Relaxed structures from a DFT study of Ru on Al's site in MgAl2O4 (Fd-3m)

They can include metastable forms and reference structures, such as a clean host or a free molecule. Learned potentials proposed many of the starting structures, and made any amorphous part.

A periodic cell (Al51Mg26O104Ru, charge +1, atomic moments summing to 1.9 μB), relaxed in r2SCAN:
182
Lattice="12.1271 4.0424 0 4.0424 0 12.1271 0 -12.1271 4.0424" pbc="T T T"
Mg 9.098 1.005 1.007
O 1.908 -2.133 1.913
O 9.997 -2.128 1.909
O 4.144 0.085 1.9
O 12.235 0.112 1.917
Al 2.022 -4.04 2.026
Al 8.086 -2.019 2.019
Al 6.065 -0.011 2.02
Al 12.123 2.022 2.024
O 3.934 -4.152 2.136
O 6.174 -1.914 2.13
O 7.972 -0.105 2.131
O 10.209 2.128 2.13
Mg 7.08 -5.046 3.028
Mg 3.028 -1.029 3.035
Mg 11.114 -1.009 3.034
O 6.171 -8.203 3.938
O 3.93 -5.956 3.939
O 12.01 -5.952 3.925
O 2.132 -4.155 3.941
O 10.206 -4.152 3.923
O 7.974 -1.912 3.93
O 6.172 -0.112 3.928
O 12.009 2.125 3.933
Al 8.087 -8.088 4.042
Al 2.019 -6.062 4.038
Al 10.1 -6.066 4.035
Al 4.045 -4.041 4.044
Al 12.107 -4.04 4.024
Al 6.066 -2.025 4.041
Al 8.086 -0.005 4.043
Al 10.101 2.014 4.04
O 4.144 -10.226 4.141
O 1.901 -7.982 4.139
O 1.894 0.089 4.146
O 9.994 -7.976 4.15
O 8.188 -6.175 4.152
O 5.956 -3.937 4.157
O 4.155 -2.134 4.156
O 12.238 -2.131 4.151
O 9.993 0.107 4.154
O 8.191 1.908 4.158
Mg 0.989 -11.135 5.033
Mg 5.081 -7.049 5.032
Mg 9.096 -3.029 5.049
Mg 5.074 0.988 5.072
Mg 13.134 1.013 5.05
O 9.994 -6.177 5.947
O 12.21 -3.939 5.938
Al 4.018 -10.174 6.014
O 5.925 -10.213 5.963
Al 1.952 -8.106 6.017
O 8.191 -7.972 5.953
O 1.915 -6.201 5.96
O 4.159 -3.934 5.957
O 5.955 -2.127 5.954
O 8.189 0.112 5.955
O 9.998 1.909 5.955
O 3.909 -8.219 6.123
Al 10.103 -8.089 6.06
Al 8.093 -6.059 6.06
Al 6.071 -4.032 6.064
Al 4.042 -2.021 6.064
Al 12.117 -2.018 6.059
Al 10.106 0 6.064
Al 8.096 2.018 6.068
Al 14.141 4.032 6.063
O 2.118 -10.008 6.154
O 12.011 -8.198 6.176
O 6.174 -5.953 6.196
O 7.979 -4.15 6.172
O 2.13 -1.915 6.173
O 10.214 -1.909 6.172
O 3.926 -0.109 6.17
O 12.023 -0.112 6.172
Mg 7.099 -9.118 7.056
Mg 11.099 -5.057 7.071
Mg 3.01 -5.03 7.055
Mg 7.078 -1.012 7.076
O 3.889 -10.083 7.944
O 2.034 -8.24 7.941
O 10.205 -8.203 7.973
O 8 -5.937 7.98
O 6.191 -4.132 7.982
O 3.929 -1.909 7.972
O 12.021 -1.908 7.969
O 10.219 -0.107 7.972
Al 1.962 -10.159 8.067
Ru 4.043 -8.084 8.086
Al 12.106 -8.103 8.088
Al 6.122 -6.011 8.103
Al 8.106 -4.024 8.082
Al 10.11 -2.014 8.086
Al 4.04 -0.001 8.083
Al 12.126 0.005 8.083
Al 14.146 2.026 8.086
O 6.051 -7.931 8.228
O 12.211 -6.19 8.189
O 4.195 -6.086 8.225
O 10.006 -3.924 8.196
O 8.203 -2.124 8.194
O 5.952 0.113 8.186
O 14.04 0.112 8.199
O 12.238 1.911 8.197
Mg 9.111 -7.07 9.098
Mg 5.057 -3.014 9.093
Mg 13.114 -3.01 9.114
Mg 9.098 1.009 9.093
O 4.175 -7.951 10.048
O 12.232 -7.977 9.998
O 5.967 -6.162 10.016
O 14.037 -6.174 9.974
O 8.201 -3.929 9.994
O 10.003 -2.128 9.996
O 4.151 0.109 9.991
O 12.241 0.105 9.996
O 14.037 1.914 9.997
Al 12.118 -6.068 10.109
Al 10.108 -4.038 10.109
Al 8.089 -2.021 10.103
Al 6.063 -0.002 10.101
Al 14.148 0.011 10.107
Al 12.126 2.019 10.108
O 6.17 -9.969 10.209
O 8.001 -8.189 10.232
Al 6.131 -8.064 10.152
Al 4.067 -5.995 10.156
O 10.217 -5.95 10.222
O 12.021 -4.155 10.216
O 3.942 -4.127 10.227
O 6.177 -1.909 10.215
O 14.287 -1.914 10.206
O 7.977 -0.111 10.21
O 10.215 2.128 10.217
Mg 3.003 -9.121 11.138
Mg 11.116 -9.099 11.12
Mg 7.095 -5.034 11.137
Mg 11.115 -1.005 11.119
Mg 15.158 3.033 11.115
O 7.973 -9.996 12.018
O 6.183 -8.187 12.03
O 14.256 -8.19 12.013
O 12.024 -5.952 12.017
O 3.941 -5.944 12.028
O 10.218 -4.151 12.019
O 7.977 -1.918 12.013
O 6.175 -0.113 12.012
O 14.26 -0.112 12.013
O 12.013 2.127 12.024
Al 6.066 -10.107 12.132
Al 8.104 -8.087 12.146
Al 10.111 -6.062 12.134
Al 4.041 -4.024 12.145
Al 12.125 -4.039 12.127
Al 6.064 -2.021 12.127
Al 14.148 -2.017 12.132
Al 8.086 -0.018 12.11
Al 10.107 2.016 12.122
O 4.155 -10.214 12.231
O 10.005 -7.975 12.245
O 8.201 -6.175 12.245
O 5.952 -3.929 12.242
O 14.04 -3.925 12.231
O 4.151 -2.124 12.242
O 12.241 -2.127 12.23
O 9.995 0.112 12.241
Mg 13.131 -7.081 13.141
Mg 9.096 -3.033 13.14
Mg 5.057 -7.069 13.15
O 5.949 -10.218 14.035
O 8.2 -7.975 14.046
O 10 -6.174 14.047
O 12.237 -3.928 14.032
Al 4.037 -10.109 14.145
Al 14.143 -4.042 14.143
Al 10.111 -8.086 14.153
Al 8.09 -6.061 14.152
O 14.254 -5.953 14.249
O 3.927 -8.194 14.25
O 12.017 -8.199 14.264
O 6.177 -5.951 14.262
Mg 7.07 -9.1 15.147

A periodic cell (Al51Mg26O104Ru, charge -2, atomic moments summing to 1 μB), relaxed in r2SCAN:
182
Lattice="12.1271 4.0424 0 4.0424 0 12.1271 0 -12.1271 4.0424" pbc="T T T"
Mg 9.059 1.027 1.026
O 4.176 0.005 1.791
O 1.923 -2.098 1.941
O 9.991 -2.137 1.918
O 12.238 0.144 1.947
Al 2.03 -4.013 2.045
Al 8.088 -2.026 2.023
Al 6.057 -0.014 1.999
O 3.943 -4.144 2.145
O 6.188 -1.923 2.131
O 7.969 -0.118 2.134
Al 12.126 2.041 2.052
O 10.19 2.126 2.14
Mg 7.081 -5.045 3.045
Mg 11.104 -0.996 3.024
Mg 3.053 -0.917 3.062
O 6.166 -8.194 3.949
O 3.939 -5.952 3.948
O 11.994 -5.967 3.897
O 10.205 -4.159 3.9
O 2.136 -4.149 3.942
O 7.976 -1.913 3.932
O 6.17 -0.113 3.93
Al 2.019 -6.072 4.039
Al 10.099 -6.073 4.029
Al 12.109 -4.038 4.007
Al 6.058 -2.01 4.042
Al 8.062 0 4.048
Al 10.065 2.013 4.043
O 11.963 2.11 3.953
O 4.159 -10.289 4.082
Al 8.073 -8.087 4.05
O 1.86 -7.972 4.094
O 9.989 -7.988 4.149
O 8.196 -6.181 4.149
Al 4.047 -4.035 4.058
O 5.958 -3.919 4.15
O 4.148 -2.119 4.15
O 12.226 -2.111 4.132
O 1.787 0.011 4.184
O 9.972 0.104 4.152
O 8.162 1.909 4.155
Mg 0.944 -11.191 4.989
Mg 9.128 -3.016 5.031
Mg 13.138 1.021 5.047
Mg 5.032 1.05 5.04
Mg 5.029 -7.093 5.123
O 5.94 -10.247 5.935
O 3.829 -8.346 5.938
O 1.907 -6.194 5.938
O 10.003 -6.182 5.94
O 12.187 -3.929 5.889
O 5.957 -2.119 5.943
Al 3.979 -10.189 6.025
Al 1.987 -8.16 6.024
O 8.175 -7.98 5.956
O 4.157 -3.925 5.951
O 8.189 0.106 5.961
O 9.981 1.9 5.958
O 2.033 -10.086 6.075
Al 10.079 -8.093 6.07
Al 8.091 -6.054 6.068
O 8.016 -4.14 6.125
Al 6.088 -4.027 6.064
Al 4.042 -2.021 6.064
Al 12.139 -2.027 6.05
Al 10.106 0 6.064
Al 14.123 4.027 6.063
O 11.974 -8.206 6.189
O 6.191 -5.924 6.181
O 2.127 -1.923 6.184
O 10.231 -1.9 6.169
O 3.927 -0.117 6.177
O 12.023 -0.106 6.166
Mg 6.996 -9.074 7.098
Mg 3.052 -5.094 7.087
Mg 11.148 -5.066 7.064
Mg 7.074 -1.021 7.08
O 3.764 -10.502 7.807
O 1.895 -8.346 7.867
O 6.298 -4.053 7.944
Al 1.982 -10.188 8.028
O 10.167 -8.212 7.988
O 8.043 -5.89 7.958
Al 8.148 -4.014 8.049
O 3.936 -1.924 7.978
O 12.05 -1.909 7.972
O 10.24 -0.104 7.974
Ru 4.041 -8.083 8.085
Al 12.065 -8.113 8.12
Al 6.103 -5.981 8.142
Al 10.147 -2.013 8.084
Al 4.038 -0.008 8.07
Al 12.151 0 8.079
Al 14.154 2.011 8.085
O 12.168 -6.237 8.212
O 10.044 -3.916 8.181
O 8.249 -2.11 8.174
O 5.949 0.106 8.185
O 14.043 0.113 8.197
O 12.236 1.913 8.194
O 6.187 -7.824 8.303
O 4.321 -5.664 8.363
Mg 9.064 -7.062 9.105
Mg 5.031 -3.127 9.065
Mg 13.216 -3.052 9.072
Mg 9.108 0.996 9.103
O 12.195 -7.987 10.045
O 14.021 -6.203 9.989
O 8.238 -3.921 9.98
O 10.022 -2.126 9.987
O 4.141 0.101 9.982
O 12.243 0.118 9.993
O 14.023 1.923 9.996
Al 8.072 -10.1 10.119
Al 6.096 -8.01 10.145
O 6.051 -6.084 10.095
Al 12.121 -6.073 10.102
Al 4.105 -5.98 10.145
Al 10.133 -4.035 10.099
Al 8.086 -2.04 10.075
Al 6.054 -0.03 10.082
Al 14.154 0.015 10.128
Al 12.123 2.026 10.104
O 6.177 -9.976 10.232
O 4.255 -7.823 10.232
O 10.209 -5.945 10.229
O 12.037 -4.148 10.213
O 6.162 -1.946 10.187
O 14.272 -1.88 10.235
O 7.974 -0.144 10.18
O 10.221 2.137 10.209
O 8.024 -8.198 10.28
O 3.908 -4.047 10.337
Mg 3.055 -9.077 11.047
Mg 11.084 -9.111 11.138
Mg 11.153 -1.026 11.101
Mg 15.158 3.018 11.111
Mg 7.141 -4.979 11.18
O 7.985 -10.016 12.037
O 14.253 -8.208 12.02
O 12.015 -5.947 12.021
O 10.223 -4.14 12.02
O 7.979 -1.948 11.973
O 6.169 -0.141 11.977
O 12.008 2.136 12.012
Al 6.065 -10.099 12.131
O 6.224 -8.198 12.076
Al 10.113 -6.055 12.14
O 3.925 -5.88 12.088
Al 12.138 -4.04 12.119
Al 6.064 -2.022 12.127
Al 14.161 -2.009 12.132
O 14.218 -0.092 12.056
Al 8.106 -0.041 12.074
Al 10.093 2.009 12.122
O 4.145 -10.218 12.221
Al 8.102 -8.089 12.162
Al 4.021 -4.001 12.181
O 14.045 -3.934 12.22
O 12.246 -2.136 12.242
O 10.036 0.092 12.199
O 10.006 -7.969 12.27
O 8.218 -6.161 12.273
O 5.958 -3.902 12.278
O 4.149 -2.094 12.281
Mg 5.057 -7.061 13.121
Mg 13.13 -7.082 13.124
Mg 9.097 -3.018 13.144
O 5.948 -10.234 14.038
O 12.24 -3.939 14.033
Al 4.035 -10.11 14.124
O 8.204 -7.973 14.068
O 10.007 -6.165 14.058
Al 14.148 -4.052 14.122
O 3.922 -8.196 14.228
Al 10.107 -8.076 14.174
Al 8.092 -6.06 14.173
O 14.247 -5.963 14.239
O 12.014 -8.188 14.264
O 6.179 -5.936 14.259
Mg 7.069 -9.108 15.175

A periodic cell (Al51Mg26O104Ru, atomic moments summing to 1 μB), relaxed in r2SCAN with forces of up to 0.29 eV/Å left:
182
Lattice="12.1271 4.0424 0 4.0424 0 12.1271 0 -12.1271 4.0424" pbc="T T T"
Mg 9.087 1.01 1.012
O 1.91 -2.126 1.917
O 9.995 -2.131 1.911
O 4.15 0.073 1.879
O 12.235 0.12 1.921
Al 2.022 -4.036 2.028
Al 8.085 -2.021 2.02
Al 6.06 -0.007 2.016
Al 12.122 2.025 2.029
O 3.936 -4.148 2.136
O 6.177 -1.915 2.132
O 7.971 -0.11 2.133
O 10.206 2.127 2.132
Mg 7.079 -5.047 3.034
Mg 3.032 -1.009 3.035
Mg 11.111 -1.005 3.03
O 6.172 -8.199 3.939
O 3.933 -5.952 3.937
O 12.005 -5.954 3.92
O 2.132 -4.153 3.938
O 10.207 -4.153 3.919
O 7.975 -1.912 3.931
O 6.171 -0.112 3.93
O 12 2.123 3.937
Al 8.082 -8.087 4.045
Al 2.02 -6.065 4.039
Al 10.099 -6.065 4.036
Al 4.044 -4.04 4.047
Al 12.111 -4.038 4.023
Al 6.064 -2.021 4.043
Al 8.079 -0.003 4.045
Al 10.094 2.015 4.042
O 4.149 -10.244 4.128
O 1.89 -7.977 4.126
O 12.235 -2.124 4.146
O 9.992 -7.977 4.151
O 8.19 -6.175 4.154
O 5.956 -3.932 4.155
O 4.153 -2.13 4.153
O 1.874 0.074 4.152
O 9.988 0.107 4.154
O 8.186 1.908 4.158
Mg 0.981 -11.145 5.025
Mg 9.102 -3.027 5.046
Mg 5.062 -7.064 5.053
Mg 5.054 1.007 5.056
Mg 13.135 1.014 5.05
O 9.994 -6.177 5.948
O 12.212 -3.934 5.928
Al 4.01 -10.161 6.028
O 5.937 -10.222 5.955
Al 1.977 -8.119 6.019
O 8.189 -7.974 5.955
O 1.916 -6.195 5.955
O 4.157 -3.93 5.955
O 5.954 -2.126 5.952
O 8.19 0.111 5.957
O 9.993 1.908 5.954
O 2.09 -10.024 6.134
O 3.891 -8.258 6.06
Al 10.098 -8.088 6.064
Al 8.086 -6.059 6.066
Al 6.072 -4.034 6.067
Al 4.042 -2.021 6.064
Al 12.127 -2.022 6.058
Al 10.106 0 6.063
Al 14.139 4.035 6.061
O 12.003 -8.2 6.179
O 6.175 -5.947 6.19
O 7.985 -4.146 6.163
O 2.13 -1.916 6.175
O 10.218 -1.908 6.172
O 3.927 -0.112 6.173
O 12.022 -0.111 6.17
Mg 7.075 -9.107 7.068
Mg 11.116 -5.058 7.069
Mg 3.031 -5.048 7.071
Mg 7.076 -1.014 7.077
O 3.864 -10.158 7.909
O 2.016 -8.258 7.933
O 10.198 -8.204 7.978
O 8.002 -5.927 7.976
O 6.21 -4.116 7.976
O 3.931 -1.912 7.975
O 12.025 -1.908 7.97
O 10.223 -0.106 7.973
Al 1.982 -10.16 8.054
Ru 4.043 -8.077 8.086
Al 12.103 -8.101 8.094
Al 6.101 -6.01 8.117
Al 8.109 -4.026 8.076
Al 10.117 -2.015 8.085
Al 4.039 -0.002 8.081
Al 12.133 0.003 8.082
Al 14.147 2.022 8.085
O 6.07 -7.913 8.237
O 12.208 -6.2 8.194
O 10.013 -3.923 8.192
O 8.212 -2.123 8.19
O 5.952 0.111 8.189
O 14.041 0.113 8.197
O 12.236 1.912 8.196
O 4.22 -6.009 8.261
Mg 9.095 -7.069 9.1
Mg 5.053 -3.033 9.093
Mg 13.138 -3.02 9.102
Mg 9.1 1.006 9.097
O 12.226 -7.981 10.007
O 14.036 -6.18 9.98
O 5.995 -6.144 10.037
O 8.209 -3.926 9.991
O 10.006 -2.127 9.995
O 4.148 0.106 9.992
O 12.241 0.11 9.994
O 14.035 1.915 9.995
Al 8.085 -10.105 10.112
O 4.193 -7.913 10.112
Al 12.124 -6.068 10.104
Al 4.075 -6.009 10.141
Al 10.114 -4.039 10.105
Al 8.089 -2.024 10.098
Al 6.062 -0.006 10.1
Al 14.152 0.008 10.111
Al 12.126 2.021 10.107
O 6.168 -9.974 10.214
O 7.999 -8.193 10.242
Al 6.107 -8.049 10.151
O 10.217 -5.95 10.221
O 12.023 -4.153 10.214
O 3.935 -4.115 10.249
O 6.175 -1.916 10.211
O 14.275 -1.904 10.216
O 7.976 -0.119 10.206
O 10.217 2.131 10.216
Mg 3.022 -9.105 11.118
Mg 11.109 -9.1 11.123
Mg 7.104 -5.024 11.145
Mg 11.125 -1.01 11.115
Mg 15.156 3.029 11.116
O 7.977 -10.003 12.023
O 6.194 -8.193 12.044
O 14.255 -8.195 12.014
O 12.021 -5.951 12.016
O 3.935 -5.925 12.041
O 10.219 -4.149 12.018
O 7.978 -1.922 12.006
O 6.174 -0.119 12.007
O 14.25 -0.103 12.023
O 12.012 2.13 12.019
Al 6.065 -10.104 12.13
Al 8.1 -8.088 12.147
Al 10.112 -6.062 12.133
Al 4.037 -4.023 12.146
Al 12.129 -4.04 12.124
Al 6.064 -2.021 12.127
Al 14.153 -2.014 12.129
Al 8.09 -0.019 12.109
Al 10.101 2.015 12.126
O 4.152 -10.218 12.234
O 5.953 -3.923 12.248
O 14.039 -3.928 12.231
O 4.15 -2.12 12.249
O 12.242 -2.13 12.235
O 10.004 0.104 12.231
O 10.004 -7.975 12.25
O 8.206 -6.172 12.25
Mg 5.054 -7.067 13.14
Mg 13.132 -7.08 13.135
Mg 9.098 -3.029 13.139
O 5.949 -10.222 14.038
O 10.003 -6.171 14.047
O 12.236 -3.931 14.032
Al 4.036 -10.109 14.143
O 8.202 -7.974 14.052
Al 14.143 -4.044 14.139
O 3.924 -8.195 14.245
Al 10.111 -8.083 14.158
Al 8.09 -6.06 14.155
O 14.251 -5.956 14.25
O 12.018 -8.196 14.264
O 6.177 -5.947 14.259
Mg 7.072 -9.102 15.157

A periodic cell (Al51Mg26O104Ru, charge +2, atomic moments summing to 2.9 μB), relaxed in r2SCAN:
182
Lattice="12.1271 4.0424 0 4.0424 0 12.1271 0 -12.1271 4.0424" pbc="T T T"
Mg 9.104 1.003 1.004
O 1.907 -2.137 1.91
O 9.997 -2.127 1.913
O 4.139 0.097 1.911
O 12.235 0.109 1.916
Al 2.021 -4.041 2.024
Al 8.085 -2.018 2.02
Al 6.067 -0.016 2.019
Al 12.124 2.021 2.022
O 3.932 -4.152 2.134
O 6.172 -1.914 2.129
O 7.971 -0.101 2.13
O 10.21 2.131 2.13
Mg 7.08 -5.046 3.023
Mg 3.03 -1.042 3.03
Mg 11.115 -1.01 3.039
O 6.172 -8.207 3.935
O 3.926 -5.954 3.935
O 12.014 -5.95 3.934
O 2.132 -4.156 3.943
O 10.206 -4.153 3.932
O 7.973 -1.911 3.93
O 6.173 -0.111 3.925
O 12.013 2.128 3.931
Al 8.089 -8.088 4.038
Al 2.018 -6.059 4.03
Al 10.099 -6.065 4.037
Al 4.044 -4.04 4.039
Al 12.103 -4.042 4.024
Al 6.067 -2.028 4.04
Al 8.09 -0.007 4.043
Al 10.106 2.014 4.04
O 4.14 -10.217 4.142
O 1.909 -7.987 4.139
O 1.909 0.096 4.14
O 9.993 -7.973 4.152
O 8.182 -6.175 4.155
O 5.957 -3.942 4.159
O 4.158 -2.135 4.157
O 12.241 -2.137 4.156
O 9.994 0.109 4.156
O 8.192 1.91 4.161
Mg 1 -11.127 5.042
Mg 5.098 -7.032 5.006
Mg 13.131 1.013 5.048
Mg 9.088 -3.031 5.052
Mg 5.096 0.963 5.095
O 9.991 -6.177 5.95
Al 4.034 -10.177 5.994
O 5.919 -10.21 5.963
Al 1.951 -8.093 5.993
O 8.19 -7.969 5.953
O 1.918 -6.208 5.961
O 4.162 -3.934 5.956
O 12.224 -3.944 5.951
O 5.955 -2.126 5.955
O 8.187 0.115 5.955
O 10 1.912 5.955
O 3.932 -8.196 6.14
Al 10.107 -8.088 6.058
Al 8.096 -6.061 6.057
Al 6.069 -4.026 6.061
Al 4.042 -2.021 6.064
Al 12.11 -2.017 6.059
Al 10.106 0 6.064
Al 8.101 2.016 6.068
Al 14.142 4.026 6.066
O 2.143 -9.983 6.186
O 12.018 -8.193 6.178
O 6.166 -5.96 6.209
O 7.972 -4.156 6.181
O 2.129 -1.917 6.173
O 10.212 -1.912 6.173
O 3.923 -0.109 6.172
O 12.025 -0.115 6.173
Mg 7.121 -9.14 7.032
Mg 2.989 -5.007 7.033
Mg 11.09 -5.055 7.071
Mg 7.081 -1.013 7.079
O 3.931 -10.031 7.974
O 2.096 -8.196 7.974
O 10.21 -8.2 7.972
O 7.988 -5.952 7.987
O 6.175 -4.139 7.988
O 3.926 -1.908 7.971
O 12.019 -1.91 7.966
O 10.217 -0.109 7.971
Al 1.95 -10.177 8.076
Ru 4.042 -8.086 8.085
Al 12.106 -8.105 8.085
Al 6.135 -5.993 8.094
Al 8.105 -4.022 8.085
Al 10.105 -2.014 8.086
Al 4.04 -0.003 8.089
Al 12.122 0.007 8.084
Al 14.144 2.028 8.088
O 5.988 -7.974 8.197
O 12.223 -6.175 8.183
O 4.154 -6.14 8.196
O 10.001 -3.928 8.198
O 8.198 -2.128 8.197
O 5.952 0.114 8.184
O 14.04 0.11 8.203
O 12.239 1.911 8.197
Mg 9.121 -7.073 9.1
Mg 5.054 -3.001 9.097
Mg 13.09 -2.987 9.138
Mg 9.096 1.01 9.088
O 4.153 -7.974 10.03
O 12.239 -7.971 9.989
O 5.941 -6.188 9.983
O 14.045 -6.168 9.961
O 8.193 -3.935 9.993
O 10.001 -2.131 9.997
O 4.152 0.109 9.994
O 12.241 0.101 9.997
O 14.039 1.914 9.999
Al 12.115 -6.066 10.112
Al 10.104 -4.039 10.111
Al 8.088 -2.021 10.106
Al 6.063 -0.001 10.104
Al 14.145 0.016 10.108
Al 12.127 2.018 10.107
O 6.166 -9.962 10.209
O 7.987 -8.184 10.218
Al 6.134 -8.077 10.177
Al 4.051 -5.992 10.176
O 10.22 -5.95 10.219
O 12.02 -4.159 10.216
O 3.946 -4.139 10.216
O 6.178 -1.905 10.219
O 14.293 -1.917 10.207
O 7.977 -0.109 10.211
O 10.215 2.127 10.214
Mg 11.123 -9.097 11.117
Mg 7.084 -5.043 11.128
Mg 11.107 -1.003 11.122
Mg 15.158 3.036 11.118
Mg 2.986 -9.138 11.164
O 7.971 -9.99 12.014
O 6.175 -8.183 12.031
O 14.254 -8.185 12.011
O 3.944 -5.952 12.028
O 12.029 -5.952 12.014
O 10.218 -4.154 12.017
O 7.976 -1.916 12.015
O 6.178 -0.108 12.019
O 14.266 -0.115 12.01
O 12.013 2.125 12.026
Al 6.066 -10.111 12.14
Al 8.107 -8.085 12.146
Al 10.112 -6.062 12.132
Al 4.042 -4.022 12.147
Al 12.122 -4.039 12.131
Al 6.064 -2.021 12.128
Al 14.144 -2.016 12.142
Al 8.085 -0.02 12.108
Al 10.11 2.015 12.113
O 4.158 -10.215 12.235
O 10.004 -7.975 12.238
O 8.196 -6.177 12.235
O 5.949 -3.935 12.236
O 14.039 -3.921 12.235
O 4.151 -2.126 12.239
O 12.242 -2.126 12.228
O 9.988 0.115 12.244
Mg 13.13 -7.081 13.146
Mg 9.096 -3.037 13.137
Mg 5.053 -7.071 13.163
O 5.949 -10.218 14.036
O 8.201 -7.973 14.041
O 9.999 -6.175 14.043
O 12.237 -3.926 14.033
Al 10.113 -8.087 14.146
Al 8.09 -6.059 14.145
Al 4.037 -10.111 14.152
Al 14.14 -4.041 14.15
O 3.926 -8.197 14.256
O 12.016 -8.201 14.264
O 6.177 -5.951 14.262
O 14.255 -5.953 14.254
Mg 7.074 -9.099 15.134

A periodic cell (Al23Mg12O48Ru, charge +2, net moment 3 μB), relaxed in HSE06 with forces of up to 0.18 eV/Å left:
84
Lattice="-8.0847 -4.0424 4.0424 -4.0424 4.0424 8.0847 -4.0424 8.0847 -4.0424" pbc="T T T"
Al -4.034 6.127 -1.956
O -5.921 6.167 -1.917
O -9.991 3.942 -0.099
O -4.145 6.172 -0.094
O -5.948 7.964 -0.114
Al -2.02 2.02 0.01
Al -8.07 4.042 -0.013
Al -6.061 6.064 0
O -3.924 1.911 0.111
O -6.175 4.163 0.113
O -7.978 5.956 0.095
Mg -7.048 1.003 1.014
Mg -11.121 5.075 1.004
Mg -7.034 9.136 0.963
O -3.923 0.106 1.906
O -10.232 1.89 1.893
O -2.131 1.91 1.912
O -7.984 4.144 1.908
O -6.202 5.96 1.917
Al -2.025 0.011 2.015
Al -4.04 2.021 2.021
Al -6.056 4.031 2.027
Al -8.089 6.001 1.957
O -8.187 -0.1 2.129
Al -10.042 0.001 2.083
O -5.949 2.132 2.13
O -12.224 3.942 2.134
O -4.158 3.936 2.136
O -9.976 6.194 2.149
O -8.185 7.98 2.114
Mg -5.054 -1.003 3.008
Mg -9.087 3.01 3.038
Mg -5.005 7.034 2.994
O -8.198 -1.9 3.927
O -9.996 -0.1 3.938
O -4.157 2.132 3.931
O -5.955 3.929 3.934
O -8.19 6.158 3.935
O -10.01 7.98 3.939
Al -8.083 0 4.042
Al -6.061 2.023 4.032
Al -4.039 4.043 4.041
Al -10.168 6.001 4.036
Ru -8.085 8.082 4.041
O -6.169 0.1 4.147
Al -12.138 4.042 4.055
O -10.217 4.144 4.141
O -12.03 5.956 4.147
O -6.156 8.191 4.145
O -7.975 10.01 4.15
O -7.967 1.9 4.158
Mg -11.111 1.003 5.076
Mg -7.035 5.016 5.09
Mg -11.161 9.136 5.091
O -12.012 4.163 5.95
O -10.208 5.96 5.923
Al -6.123 -0.001 6.002
O -7.978 0.1 5.955
O -6.166 1.882 5.959
O -3.932 4.156 5.957
O -7.979 8.191 5.968
Al -8.093 2.023 6.064
Al -10.098 4.031 6.069
Al -12.125 6.064 6.063
O -9.995 2.132 6.176
O -8.191 3.929 6.17
O -14.042 6.167 6.204
O -5.957 6.202 6.168
O -12.239 7.965 6.177
Mg -5.088 3.068 7.037
Mg -9.117 -1.003 7.07
Mg -9.131 7.034 7.12
O -8.194 2.132 7.968
O -9.989 3.936 7.967
O -12.219 6.171 7.98
Al -10.104 2.021 8.085
Al -8.084 4.043 8.086
Al -14.081 6.127 8.091
O -10.218 0.106 8.202
O -12.014 1.911 8.201
O -6.168 4.156 8.193
O -10.213 1.91 9.994
Al -10.11 0.011 10.1
Al -12.115 2.02 10.105

A periodic cell (Al23Mg12O48Ru, charge +1, net moment 2 μB), relaxed in HSE06 with forces of up to 0.23 eV/Å left:
84
Lattice="-8.0847 -4.0424 4.0424 -4.0424 4.0424 8.0847 -4.0424 8.0847 -4.0424" pbc="T T T"
Al -4.024 6.124 -1.98
O -5.93 6.169 -1.918
O -9.977 3.947 -0.108
O -4.151 6.176 -0.098
O -5.959 7.966 -0.111
Al -2.022 2.022 0.001
Al -8.067 4.043 -0.015
Al -6.061 6.064 0
O -3.928 1.912 0.108
O -6.165 4.161 0.11
O -7.972 5.951 0.098
Mg -7.057 1.011 1.011
Mg -11.126 5.053 0.994
Mg -7.049 9.121 0.988
O -3.928 0.107 1.908
O -10.21 1.916 1.925
O -2.134 1.91 1.909
O -7.972 4.135 1.9
O -6.193 5.958 1.918
Al -2.025 0.005 2.017
Al -4.04 2.021 2.021
Al -6.055 4.037 2.025
Al -8.098 6.003 1.979
O -8.174 -0.103 2.138
Al -10.045 0.017 2.06
O -5.946 2.132 2.133
O -12.236 3.95 2.143
O -4.153 3.934 2.135
O -9.998 6.169 2.117
O -8.205 7.957 2.1
Mg -5.054 -1.009 3.02
Mg -9.081 3.032 3.048
Mg -5.028 7.053 3.019
O -8.201 -1.908 3.925
O -9.993 -0.102 3.935
O -4.152 2.13 3.933
O -5.95 3.928 3.935
O -8.232 6.098 3.908
O -10.07 7.932 3.908
Al -8.083 0 4.042
Al -6.058 2.02 4.041
Al -4.038 4.042 4.043
Al -10.155 6.013 4.028
Ru -8.079 8.089 4.041
O -6.174 0.102 4.15
Al -12.141 4.042 4.057
O -7.964 1.908 4.159
O -10.23 4.137 4.15
O -12.038 5.943 4.152
O -6.094 8.236 4.177
O -7.935 10.073 4.177
Mg -11.112 1.009 5.065
Mg -7.054 5.033 5.069
Mg -11.137 9.116 5.065
O -7.99 0.104 5.946
O -10.213 5.954 5.936
Al -6.12 -0.017 6.025
O -6.167 1.887 5.963
O -12.017 4.157 5.958
O -3.931 4.155 5.955
O -7.96 8.212 5.986
Al -8.089 2.023 6.064
Al -10.104 4.037 6.067
Al -12.125 6.063 6.063
O -9.995 2.133 6.176
O -8.192 3.93 6.172
O -14.036 6.174 6.191
O -5.956 6.198 6.164
O -12.233 7.97 6.169
Mg -9.108 -1.011 7.073
Mg -5.07 3.052 7.057
Mg -9.117 7.049 7.097
O -8.194 2.133 7.97
O -9.991 3.935 7.971
O -12.213 6.184 7.974
Al -10.104 2.021 8.085
Al -8.084 4.043 8.084
Al -14.097 6.112 8.098
O -10.216 0.107 8.198
O -12.014 1.91 8.2
O -6.172 4.157 8.191
O -10.213 1.91 9.993
Al -10.104 0.006 10.102
Al -12.119 2.02 10.105
